{"formula": "C9H6FNO3Te", "sg": "P-1, No. 2", "xc": "r2SCAN+D3(BJ)", "remark": "doubtful: two programs disagree under rVV10", "me* [mₑ]": 3.10}
{"formula": "Sr-Cu compound SrCu", "sg": "P63/mmc, No. 194", "xc": "optPBE-vdW", "density of states within about 0.2 eV of the Fermi energy [states/eV per atom]": 0.569}
{"formula": "Ta-V-Cr-Mn compound Ta6VCrMn8", "sg": "I4/mmm, No. 139", "xc": "HSE06 hybrid DFT", "ΔEf [eV atom⁻¹]": 0.57}
{"formula": "Hf2ScN", "sg": "P63/mmc", "xc": "DFT (PBEsol)", "ΔEf [eV atom⁻¹]": -0.93}
{"formula": "ZnSbP", "sg": "R3m", "xc": "TASK", "density of states within about 0.2 eV of the Fermi energy [states/eV per atom]": 0.253, "Fermi velocity averaged over the Fermi surface [10⁵ m/s]": 10.45}
{"formula": "Ti-Mo-Co compound Ti5MoCo4", "sg": "P4/mmm, No. 123", "xc": "r2SCAN meta-GGA", "volume [Å^3/atom]": 13.5}
{"formula": "beryllium magnesium telluride (BeMg2Te3)", "sg": "Cmc21, No. 36", "xc": "mBJ", "remark": "doubtful", "refractive index at 193 nm": 1.831}
{"formula": "chalcopyrite ZnGeP2", "sg": "I-42d", "case": "-1% biaxial strain in the (110) plane", "xc": "HSE06 hybrid DFT", "calculated E_gap [eV]": 1.93, "measured": "unstrained ZnGeP2 (I-42d): band gap 2.0 eV (single crystal, absorption edge and electroreflectance)"}
{"formula": "magnesium lead zinc telluride (MgPbZn2Te4)", "sg": "Amm2, No. 38", "xc": "LAK", "remark": "doubtful", "me* [mₑ]": 0.25}
{"formula": "titanium niobium antimonide (TiNbSb)", "sg": "P4/nmm, No. 129", "xc": "optB88-vdW", "density of states within about 0.2 eV of the Fermi energy [states/eV per atom]": 0.594}
{"formula": "Rh6PdCu", "sg": "C2/m", "xc": "MACE-MPA-0 (machine-learned potential)", "lowest zone-center optical phonon frequency (negative if imaginary) [cm^-1]": 109.0}
{"formula": "gallium aluminum nitride (Ga3Al5N8)", "sg": "P1, No. 1", "case": "P1-ordered, unlike-pair fraction 50%", "xc": "r2SCAN meta-GGA", "volume [Å^3/atom]": 10.8}
{"formula": "C10H7F2NO3S", "sg": "P-1, No. 2", "xc": "r2SCAN+D3(BJ)", "ΔEf [eV atom⁻¹]": -0.41}
{"formula": "Ge4 Pb1 Si10 Sn1", "sg": "Amm2, No. 38", "case": "(010) in-plane biaxial strain of +0.75%", "xc": "PET-OMAD-S (machine-learned potential)", "volume [Å^3/atom]": 22.6}
{"formula": "vanadium germanide (V8Ge)", "sg": "I4/mmm, No. 139", "xc": "DFT (PBEsol)", "ΔEf [eV atom⁻¹]": -0.12}
{"formula": "magnesium nickel oxide (MgNi2O4)", "sg": "I41/a, No. 88", "case": "ferromagnetic (001) sheets with alternating magnetization", "xc": "DFT-LDA", "magnetic moment per atom [μ_B/atom]": 0.00}